Formula	Space group	System	Method	Result	measured
MoSSe	-	atomically thin sheet	DFT (PBEsol)	a 3.203 Å; mean nearest-neighbor separation 2.435 Å; geometric thickness (center to center of the outermost atoms) 3.225 Å	-
MgZn4SeTe4	Imm2	-2.4% uniaxial strain along [001]	DFT (PBE)	longest Mg bond length in the first coordination shell 2.776 Å; average transverse strain 0.897 %	-
ordered Cs<sub>2</sub>Hg<sub>0.5</sub>Cd<sub>0.5</sub>Te	R-3m, no. 166	biaxial ε<sub>∥</sub> = -2%, (0001) plane	PET-OMAD-S (machine-learned potential)	E<sub>strain</sub> 3.783 meV atom⁻¹; average in-plane stress (tensile positive) -0.749 GPa	-
layered lithium cobalt dioxide	R-3m, no. 166	-	r2SCAN meta-GGA	volume 7.9 Å³ per atom	volume 8.04 Å³/atom (298 K, diffraction)